Calculations on Cu on the Ag site in Ag2HgO4 (silver mercury oxide) (space group I41/a, tetragonal) (1 in 8) with DSH yield a computed widest band gap in the vicinity of the Fermi level of 2.189 eV and a computed electronic gap between occupied and empty levels of 2.189 eV.
With HSE06, we obtain for a neutral vacancy on the O sublattice (site 1 of 8) in Na2Te3Mo3O16 (space group C2, monoclinic) (24-atom cell) (remark: doubtful) a computed widest band gap in the vicinity of the Fermi level of 2.197 eV. Experiment gives undoped Na2Te3Mo3O16 (C2) a band gap of 2.95 eV.
Calculations on Se on the O site (site 2 of 3) in BaWO4 (barium tungsten oxide) (space group P21/m, monoclinic) (1 in 16) with HSE06 yield a computed widest band gap in the vicinity of the Fermi level of 3.245 eV and a computed electronic gap between occupied and empty levels of 3.245 eV.
Calculations on Cu on the Bi site (7-fold site) in BiNbO4 (bismuth niobium oxide) (space group P-1, triclinic) (1 in 4) with HSE06 yield a computed widest band gap in the vicinity of the Fermi level of 2.110 eV and a computed electronic gap between occupied and empty levels of 2.110 eV. Experimentally, BiNbO4 (P-1) has an optical gap of 3.36 eV (at an unstated temperature, by diffuse reflectance, on a polycrystal).
Calculations on Ge on the Mg site in MgO (magnesium oxide) (space group Fm-3m, cubic) (1 in 27) with HSE06 yield a computed widest band gap in the vicinity of the Fermi level of 3.885 eV and a computed electronic gap between occupied and empty levels of 3.885 eV. Experiment gives undoped MgO (Fm-3m) a band gap of 7.6 eV.
With r2SCAN+D3(BJ), we obtain for a neutral Cu interstitial in KCuS (space group P63/mmc) (24-atom cell) a computed widest band gap in the vicinity of the Fermi level of 0.578 eV and a computed electronic gap between occupied and empty levels of 0.189 eV.
Calculations on S on the O site (5-fold site) in palmierite-type Ba3Nb2O8 (space group R-3m, rhombohedral) (12.5% S) with DD-r2SCANH yield a computed widest band gap in the vicinity of the Fermi level of 6.226 eV and a computed electronic gap between occupied and empty levels of 6.226 eV.
With HSE06, we obtain for Cd4Hg3Te7 (cadmium mercury telluride) (space group C2, monoclinic) a computed widest band gap in the vicinity of the Fermi level of 0.727 eV and a computed electronic gap between occupied and empty levels of 0.727 eV.
Calculations on Bi on the Ni site in wolframite-type NiMoO4 (1 in 4) with HSE06 (remark: not the ground state) yield a computed widest band gap in the vicinity of the Fermi level of 1.626 eV, a computed electronic gap between occupied and empty levels of 0.422 eV, a total spin moment per cell of 5 μB and a largest on-site spin moment of 1.728 μB. In the lab, undoped NiMoO4 (P2/c) shows a band gap of 1.7 eV (polycrystal, 295 K, optical reflectance edge).
With PBE0, we obtain for Ni2GeO4 (space group Fd-3m) a computed widest band gap in the vicinity of the Fermi level of 4.471 eV, a computed electronic gap between occupied and empty levels of 4.471 eV and a largest on-site spin moment of 1.738 μB. As measured, Ni2GeO4 (Fd-3m) has an ordered moment of 2.2 μB (spinel, for Ni, neutron diffraction).
With GW (G0W0 from r2SCAN), we obtain for Sc2GaAlN4 (scandium gallium aluminum nitride) (space group I-4, tetragonal) a computed widest band gap in the vicinity of the Fermi level of 3.965 eV and a computed electronic gap between occupied and empty levels of 3.965 eV.
Calculations on Ge on the As site in ordered GaP0.75As0.25 (space group I-42m, tetragonal) (1 in 4) with rev-vdW-DF2 yield a computed widest band gap in the vicinity of the Fermi level of 1.094 eV and a computed electronic gap between occupied and empty levels of 0.000 eV. When GaP0.75As0.25 (alloy, F-43m) is measured, the band gap is 2.12 eV (300 K, indirect, single-crystal epitaxial film, optical measurement).
Calculations on Cd3AsI3 (space group Pm, monoclinic) with AM05 yield a computed widest band gap in the vicinity of the Fermi level of 1.119 eV and a computed electronic gap between occupied and empty levels of 1.119 eV.
With optB88-vdW, we obtain for body-centered tetragonal NbO2 (space group I41/a, tetragonal) a computed widest band gap in the vicinity of the Fermi level of 0.430 eV and a computed electronic gap between occupied and empty levels of 0.430 eV. When NbO2 (I41/a) is measured, the band gap is 0.88 eV.
With HSE06+D3(BJ), we obtain for As on the Se site (site 1 of 2) in ordered GaSe0.5S0.5 (space group Pmn21, orthorhombic) (1 in 8) a computed widest band gap in the vicinity of the Fermi level of 1.330 eV and a computed electronic gap between occupied and empty levels of 0.000 eV.
Calculations on Ge substituting for Ag in Ag2O3 (space group Fdd2) (1 in 12) with HSE06 yield a computed widest band gap in the vicinity of the Fermi level of 1.537 eV and a computed electronic gap between occupied and empty levels of 0.000 eV.